Calculated properties

Compound	Symmetry	System	Functional	Theoretical E_g (direct) [eV]	experiment
SnSe	I4/mmm	on the lattice of PbSe	vdW-DF2	1.157	unstrained SnSe (orthorhombic layered Pmcn, Pnma): smallest direct gap 1.05 eV (300 K, polarised white-light reflection/transmission)
PbHfO3	I4/mcm	-	LDA	2.185	PbHfO3 (perovskite, Pbam): band gap 3.4 eV (optical measurement)
SrBi2SnO6	R3	-	DD-r²SCANH	4.750	-
C4H12I4N2	P-1	at 3 GPa	evGW@r²SCAN	4.078	-